Simulation summary

| Formula | Symmetry | System | Theory | Calculated band gap [eV] | experimental value |
|---|---|---|---|---|---|
| NiAs-type NiTe | P63/mmc, #194 | -1.5% equibiaxial strain in (0001) | GGA-PBEsol | 0.0 | - |
| CrSi2 | P6422 | +2.4% uniaxial strain along [0001], other dimensions held | GGA-PBE | 0.4 | unstrained CrSi2 (P6222): band gap 0.3 eV (approximate value) |
| Zr2S3Se | P3m1, #156 | - | HSE06@PBE | 1.3 | - |
| defect chalcopyrite CdGa2Se4 | - | -0.5% equibiaxial strain in (001) | HSE06@PBE | 2.1 | unstrained CdGa2Se4 (I-4): band gap 2.43 eV (single crystal, photoelectric measurements) |
| BaZrO3 | Cmcm, #63 | in the SrZrO3 lattice | GLLB-SC | 6.5 | unstrained BaZrO3 (Pm-3m): band gap 4.93 eV (powder, diffuse reflectance) |
| Cs2MnTe2 | Ibam, #72 | uniaxially strained by -3% along [010] | HSE | 2.7 | - |
| Li4NaF5 | I4/mmm, #139 | under +3.38% shear between [001] and [100] | PBE+D4 | 7.9 | - |
| La2NiTiO6 | P4/mmm, #123 | in the La2NiHfO6 lattice | GGA-PBE | 0.0 | - |
| Hf3ZrO8 | I-42m, #121 | uniaxially strained by -2% along [001] | PW91 | 4.2 | - |
| cubic CsSnBr3 | Pm-3m, #221 | uniaxially strained by +2% along [110] | GLLB-SC | 1.4 | - |
| AlB2-type VB2 | - | -2% equibiaxial strain in (0001) | DFT-LDA | 0.0 | unstrained VB2 (P6/mmm): band gap 0 eV (a metal, no gap) |
| Cu2InAlS4 | P-3m1, #164 | - | HSE | 2.2 | - |
| Sc3GaO6 | R3, #146 | in the In3GaO6 lattice | DFT-LDA | 3.8 | - |
| Mn3Ru3Ge2 | Amm2, #38 | - | r²SCAN+rVV10 | 0.0 | - |
| Zr3GeO8 | Immm, #71 | uniaxially strained by +2% along [010] | GGA-PBE | 2.1 | - |
| HgGa2S4 | C2, #5 | - | HSE | 2.8 | HgGa2S4 (I-4): band gap 2.84 eV (single crystal, photoelectric measurements) |
| La2TiGaO6 | P4/mmm, #123 | - | GGA-PBEsol | 0.0 | - |
| Cs2AgInCl6 double perovskite | - | +4.5% equibiaxial strain in (001) | PBE0@PBE | 3.0 | - |
| NbW2Al | Fm-3m, #225 | - | optB88-vdW | 0.0 | - |
| Ga2AlNAs2 | P3m1, #156 | - | HSE | 0.0 | - |
| Hf3TiNb2N6 | P-3m1, #164 | -0.75% equibiaxial strain in (0001) | r²SCAN | 0.0 | - |
| LiNO3 | R3m | - | GW (G0W0@PBEsol) | 6.2 | - |
| Si4GeC2Sn | Pm | - | GGA-PBE | 0.0 | - |
| Mo2IrCu | Pmm2 | at 2 GPa | GGA-PBEsol | 0.0 | - |
| Co2PGe | P-6m2, #187 | - | GGA-PBE | 0.0 | - |
| HfSiO4 | R-3m, #166 | - | HSE06@PBE | 3.4 | HfSiO4 (amorphous): band gap 6.0 eV |
| alpha-SnO | P4/nmm, #129 | +1.2% equibiaxial strain in (001) | r²SCAN+rVV10 | 0.3 | unstrained SnO (P4/nmm): band gap 0.7 eV (indirect, approximate) |
| c-BN | - | - | GW (G0W0@PBE) | 6.1 | band gap 6.4 eV (cubic) |
| Sn2GeSe6 | P-31m, #162 | - | GW (G0W0@PBE) | 0.9 | - |
| Ge4SSe3 | Pm, #6 | - | GW (G0W0@PBEsol) | 1.0 | GeS0.25Se0.75 (alloy, Pnma): band gap 1.27 eV (nanostructure, diffuse reflectance) |
| LaCuOSe | P4/nmm, #129 | +2% uniaxial deformation along [100], cell otherwise fixed | DFT-LDA | 1.4 | unstrained LaCuOSe (ZrCuSiAs type, P4/nmm): band gap 2.8 eV |
| In2PAs | P3m1 | - | PBE0@PBE | 1.4 | - |